Computed values

CuAlCr₄S₈ (F4̄3m), ε_[111] = +2%, uniaxial
functional: DFT-PBE
largest atomic spin magnetic moment: 2.914 μB
E_strained − E_unstrained: 2.595 meV/atom
σ_uniaxial (tensile > 0): 2.464 GPa
lab value: unstrained CuAlCr4S8 (F-43m): ordered moment = 2.2 μB (for Cr, 2 K, powder neutron diffraction)

Li₂ScCoF₇ (Imma)
functional: PBE+U
largest atomic spin magnetic moment: 2.780 μB

ReSTe, sheet, on the lattice of NbSTe
functional: DFT-PBEsol
remark: doubtful
largest atomic spin magnetic moment: 0.082 μB

Hf₃Ti₂Ga₃ (P6₃/mcm), +1.6% (0001) biaxial strain
functional: DFT-r2SCAN
largest atomic spin magnetic moment: 0.561 μB

Na4CuPdF8 (P-1), -0.8% biaxial strain in the (100) plane
functional: DFT-r2SCAN
largest atomic spin magnetic moment: 0.762 μB

CrFeBr6, sheet, +1.6% biaxial strain in its plane
functional: rSCAN
remark: not the ground state
largest atomic spin magnetic moment: 3.912 μB

Hf2ZrNi3Si3 (P21/m)
functional: DFT-PBE
largest atomic spin magnetic moment: 0.000 μB

SrCoSeO₂ (P4/mmm), lattice parameters set to SrCoSO₂ values
functional: DFT-PBEsol
largest atomic spin magnetic moment: 1.810 μB